Computed values

At the DFT-PBE level, TaLiS2 in P63/mmc, hexagonal shows a calculated band gap of 0.17 eV. According to r2SCAN+rVV10, IrNiGe in P63/mmc, hexagonal has a DOS within ~0.2 eV of EF of 0.515 states/eV per atom. According to PET-OMat-S (machine-learned potential), ZrPd5 in F-43m, cubic has a lowest optical phonon frequency at Γ (imaginary shown as negative) of -48.61 1/cm. At the DFT-PBE level, KInS2 in R-3m, rhombohedral shows an electron effective mass m* of 0.21 m_e. According to DFT-PBE, ordered Sc0.5Al0.25In0.25N in Imma, orthorhombic has an average volume per atom of 11.2 Å^3/atom. At the revPBE level, Al3P2As in P3m1 (-3.6% biaxial strain in the (0001) plane, other dimensions held) shows a calculated band gap of 1.02 eV. At the DFT-PBE level, lutetium chromite in R-3c, rhombohedral (remark: without LO-TO splitting) shows a highest Γ-point phonon frequency of 704 1/cm. According to DFT-r2SCAN, cubic rubidium hexafluorosilicate (uniaxial strain ε = +1% along [001]) (remark: without LO-TO splitting) has a highest Γ-point phonon frequency of 727 1/cm. Experiment gives unstrained Rb2SiF6 (Fm-3m) a highest zone-centre phonon of 732 cm⁻¹ (powder, infrared absorption in Nujol mull).